Simulation summary

| Compound | Symmetry | System | Functional | Remark | Result | measured |
|---|---|---|---|---|---|---|
| gold(I) sulfide (Au$_{2}$S) | Pn-3m, no. 224 | +1% (001) biaxial strain | MACE-MPA-0 (machine-learned potential) | - | mean atomic volume 25.1 Å3/atom | unstrained Au2S (Pn-3m): volume 21.09 Å³/atom (diffraction) |
| BeZnS$_{2}$ | P-4m2, no. 115 | - | HSE06 | - | computed electronic band gap 4.08 eV | - |
| RuCuAl4 | I422 | - | optB88-vdW | - | ΔE$_{f}$ -0.32 eV per atom | - |
| MgBeSe$_{2}$ | P3m1, no. 156 | - | MS2 | - | direction-averaged hole mass m$_{h}$ (harmonic mean) 0.605 m₀ | - |
| GaBP2 | R3m | +2% biaxial strain in the (0001) plane | PET-MAD-S 1.6+D3(BJ) (machine-learned potential) | - | mean atomic volume 16.0 Å3/atom | - |
| SnS | P42/mmc | - | LDA | - | DOS within ~0.2 eV of E$_{F}$ 0.482 states/eV per atom; mean Fermi speed 4.913 10⁵ m/s | - |
| B3 zinc oxide | - | +2.25% (001) biaxial strain | PBEsol | - | mean atomic volume 11.9 Å3/atom | unstrained ZnO (P63mc): volume 11.90 Å³/atom (298 K, diffraction) |
| fluorite-type ScH2 | Fm-3m | - | PBE | - | DOS within ~0.2 eV of E$_{F}$ 0.236 states/eV per atom; mean Fermi speed 5.624 10⁵ m/s | - |
| rock-salt TiN | Fm-3m | +2.4% uniaxial strain along [111] | MEAM (force field) | - | mean atomic volume 9.7 Å3/atom | unstrained TiN (Fm-3m): volume 9.51 Å³/atom (diffraction) |
| Na$_{2}$HgO$_{2}$ | I4/mmm, no. 139 | - | PET-OMAD-S (machine-learned potential) | - | elastic stiffness coefficient c$_{44}$ 20.38 GPa; Poisson's ratio (Hill) 0.242; longitudinal sound speed in the polycrystalline material 3.705 km/s; isotropic aggregate V$_{S}$ 2.163 km/s; θ$_{D}$^el 286.8 K | - |
| gamma-CuI | F-43m | - | PBE | - | mean atomic volume 29.1 Å3/atom | volume 27.74 Å³/atom (diffraction) |
| zinc-blende gallium arsenide | - | -1% (001) biaxial strain | PBE | - | mean atomic volume 23.6 Å3/atom | unstrained GaAs (F-43m): volume 22.59 Å³/atom (diffraction) |
| L11 PtCu | - | - | r2SCAN | doubtful | DOS within ~0.2 eV of E$_{F}$ 0.390 states/eV per atom | - |
| hcp Ag | P63/mmc | - | rSCAN | - | mean atomic volume 17.3 Å3/atom | volume 17.81 Å³/atom (diffraction) |
| rock-salt NbC | Fm-3m | +1% biaxial strain in the (001) plane | MEAM (force field) | - | mean atomic volume 12.0 Å3/atom | unstrained NbC (Fm-3m): volume 11.16 Å³/atom (diffraction) |
| Al$_{3}$Ag | P4/mmm, no. 123 | - | r2SCAN | - | DOS within ~0.2 eV of E$_{F}$ 0.284 states/eV per atom; mean Fermi speed 11.78 10⁵ m/s; Voigt–Reuss–Hill shear modulus 47.46 GPa; modulus of elasticity (Hill average) 122.5 GPa; elastic stiffness coefficient c$_{11}$ 186.4 GPa; elastic stiffness coefficient c$_{12}$ 57.14 GPa | - |
| antifluorite lithium selenide | - | - | LDA | - | direction-averaged hole mass m$_{h}$ (harmonic mean) 0.541 m₀ | - |
| zinc silicon nitride (ZnSiN$_{2}$) | R3m, no. 160 | -1.5% (0001) biaxial strain | PBEsol | - | bulk elastic modulus 203 GPa | - |
| HfZrCN | P3m1 | - | SevenNet-l3i5 (machine-learned potential) | - | lowest q = 0 optical phonon frequency ν$_{opt}$ (minus sign if imaginary) 152.4 cm-1 | - |
| LaGa$_{2}$ | P6/mmm, no. 191 | - | r²SCAN+SOC | - | DOS within ~0.2 eV of E$_{F}$ 0.461 states/eV per atom; mean Fermi speed 5.172 10⁵ m/s | - |
| ordered In$_{0.5}$Al$_{0.5}$P | P-4m2, no. 115 | - | PBEsol | - | elastic stiffness coefficient c$_{13}$ 59.48 GPa; elastic stiffness coefficient c$_{33}$ 107.2 GPa; elastic stiffness coefficient c$_{44}$ 49.60 GPa; Poisson's ratio (Hill) 0.287; empirically predicted hardness H$_{V}$ 5.736 GPa; longitudinal sound speed in the polycrystalline material 5.847 km/s | - |
| WSi2C3 | I-4m2 | - | PET-OMAD-S (machine-learned potential) | - | mean atomic volume 11.1 Å3/atom | - |
| rock-salt titanium carbide | Fm-3m, no. 225 | - | PET-OMAD-S (machine-learned potential) | without LO-TO splitting | highest Γ-point phonon frequency 519 cm-1 | - |
| zinc-blende GaP | F-43m | at 0.5 GPa | PBEsol | - | a 5.425 Å; crystallographic density D$_{x}$ 4.189 g/cm3; average nearest-neighbor distance ⟨d$_{NN}$⟩ 2.349 Å; smallest first-neighbour distance of gallium 2.349 Å; maximum distance from Ga to its first-shell neighbors 2.349 Å; volumetric strain -0.568 % | GaP (F-43m) at ambient pressure: a = 5.45 Å (300 K), density 4.13 g/cm³ (theoretical density) |
| face-centered cubic titanium | - | - | PBEsol | - | a 4.056 Å; crystallographic density D$_{x}$ 4.765 g/cm3; average nearest-neighbor distance ⟨d$_{NN}$⟩ 2.868 Å | Ti (fcc, Fm-3m): a = 4.02 Å (film, nanostructure, nanocrystalline, initial growth stage, ion-beam sputtered); Ti (hexagonal, P63/mmc): density 4.54 g/cm³ |
| ordered In$_{0.5}$Al$_{0.5}$N | R3m, no. 160 | +0.5% (0001) biaxial strain | PBEsol | - | mean atomic volume 12.9 Å3/atom | - |
| NiPt$_{3}$Al$_{4}$ | Im-3m, no. 229 | - | PBEsol | - | DOS within ~0.4 eV of E$_{F}$ 0.373 states/eV per atom; Voigt–Reuss–Hill shear modulus 43.91 GPa; modulus of elasticity (Hill average) 122.5 GPa; highest phonon frequency at q = 0 for the cell used in the calculation 321.7 cm-1; E$_{mix}$ (ref. NiAl and PtAl, both Pm-3m) 10.00 meV per atom; Poisson's ratio (Hill) 0.395 | - |
| AlB2-type zirconium diboride | - | under 10 GPa | RPBE | - | DOS within ~0.2 eV of E$_{F}$ 0.097 states/eV per atom; direction-averaged Drude plasma frequency 4.507 eV; Drude ħω_p (ab-plane component) 4.566 eV; direction-averaged ρλ 22.34 10⁻¹⁶ Ω m²; in-plane ρλ product 21.84 10⁻¹⁶ Ω m²; ρ × λ parallel to the c axis 23.40 10⁻¹⁶ Ω m² | - |
| ordered HgSe$_{0.5}$Te$_{0.5}$ | P-4m2, no. 115 | - | PBEsol+D3(BJ) | - | computed electronic band gap 0.00 eV | - |
| B$_{2}$NP | Amm2, no. 38 | -4.5% axial strain in the [100] direction | PET-MAD-S 1.6+D3(BJ) (machine-learned potential) | - | mean atomic volume 10.2 Å3/atom | - |
| InAl$_{2}$P$_{2}$As | P3m1, no. 156 | - | PBEsol | - | CBM effective mass 0.34 m₀ | - |
| rock-salt CaSe | Fm-3m | at 4 GPa | LDA | - | CBM effective mass 0.33 m₀ | - |